Within r2SCAN+D4, CsInSe (C2/m) is found to have a calculated smallest direct gap of 1.457 eV.

Experiment gives Cu3SbS4 (I-42m) a formation enthalpy of -248 kJ/mol (powder, 298 K, EMF). Cu₃SbS₄ (P4̄3m) was studied in optB88-vdW, where its formation energy equals -0.3 eV/atom.

Within DFT-LDA, GeSiC (P3m1) is found to have a density of states within about 0.2 eV of the Fermi level of 0.191 states/eV per atom.

K₂SnNbO₆ (Fm3̄m) was studied in DFT (PBEsol), where its formation energy equals -2.0 eV/atom.

Within r2SCANh, CdHgTe₂ (R3m) is found to have a calculated smallest direct gap of 0.575 eV.

Ir₂Ni₄In₂BC (I4/mmm) was studied in RPA@r2SCAN, where its energy of mixing from IrNi2InB and IrNi2InC in the P4/mmm structure equals -1.068 meV/atom.

Cs₂WOCl₅ (I4mm) was studied in DFT (PBEsol), where its calculated band gap equals 0.0 eV.

3R-niobium diselenide (under biaxial strain of +0.5% in the (0001) plane) was studied in LAK, where its density of states within about 0.2 eV of the Fermi level equals 0.924 states/eV per atom and its mean Fermi velocity equals 2.283 10⁵ m/s.

In experiments on unstrained MgO (Fm-3m), the electron mobility is 10 cm²/(V s). magnesium oxide (+0.75% [111] uniaxial strain) was studied in PBEsol on HSE06 bands+SOC, where its electron mobility at 300 K (mean over directions) equals 312.4 cm²/(V s), its electron mobility at 300 K (along the stress) equals 312.3 cm²/(V s) and its electron mobility at 300 K (across the stress, on average) equals 312.4 cm²/(V s).

CrRh (P4/mmm) was studied in HSE06 hybrid DFT, where its density of states within about 0.4 eV of the Fermi level equals 0.545 states/eV per atom.

K₂ScTlI₆ (R3) was studied in r2SCAN meta-GGA (remark: without LO-TO splitting), where its highest zone-center phonon equals 188 cm-1.

Within r2SCAN meta-GGA, GaAlN₂ (R3̄m) (P = 3 GPa) is found to have a lattice constant a of 2.909 Å, a lattice constant c of 28.55 Å, a density of 5.937 g/cm³, a mean distance to the nearest neighbour of 2.048 Å, a shortest distance from Ga to its first shell of neighbours of 2.079 Å and a longest distance from Ga to its first shell of neighbours of 2.089 Å.

tetragonal STO (I4/mcm) was studied in rigid-ion Morse (force field) (remark: doubtful: the result may have an error that comes from the set-up or the analysis), where its lowest optical phonon at the zone centre (negative if imaginary) equals 169.3 cm⁻¹.

MgCdSe₂ (R3m) was studied in AM05 (remark: doubtful: it includes the strain energy of another functional's geometry), where its energy relative to the P-4m2 structure equals -0.05 meV/atom.

LaYCo (Immm) (+1.6% [100] uniaxial strain) was studied in HSE12, where its calculated band gap equals 0.0 eV.

Within SevenNet-l3i5 (machine-learned potential), ScTlSnBr₆ (P312) is found to have a formation energy of -1.3 eV/atom.

AlAu (P6̄m2) (periodic 1/1 multilayer) was studied in r2SCAN meta-GGA, where its volume equals 17 Å³/atom.

Within EAM (force field), TaPd (P4/nmm) (under biaxial strain of -3% in the (001) plane) (remark: doubtful: it relaxed to a cell whose proportions differ from the given one's by over 8%) is found to have a lowest optical phonon at the zone centre (negative if imaginary) of 112.1 cm⁻¹.

Within HSE06 hybrid DFT, In4AsP3 (Pm-3m) (+2% uniaxial strain along [110], other dimensions held) (remark: doubtful: the k-mesh, or the interpolation on it, may be too coarse) is found to have a density of states within about 0.2 eV of the Fermi level of 0.364 states/eV per atom.

chalcopyrite beryllium silicon nitride (under biaxial strain of +1% in the (110) plane) was studied in DFT (PBEsol) (remark: without LO-TO splitting), where its highest zone-center phonon equals 870 cm-1.

Nb₂AlC (R3̄m) was studied in PET-OMat-S (machine-learned potential) (remark: without LO-TO splitting), where its highest zone-center phonon equals 644 cm-1.

HfZr₃Ru₄Sb₄ (P4̄3m) was studied in DFT-LDA, where its density of states within about 0.4 eV of the Fermi level equals 1.074 states/eV per atom and its energy of mixing from HfRuSb and ZrRuSb in the F-43m structure equals -0.317 meV/atom.

Within DD-RSH-CAM, RbInGeBr₆ (P312) is found to have a calculated smallest direct gap of 4.575 eV.

Within HSE06 hybrid DFT, Ir3In (Pm-3m) (remark: doubtful) is found to have a mean Fermi velocity of 4.080 10⁵ m/s.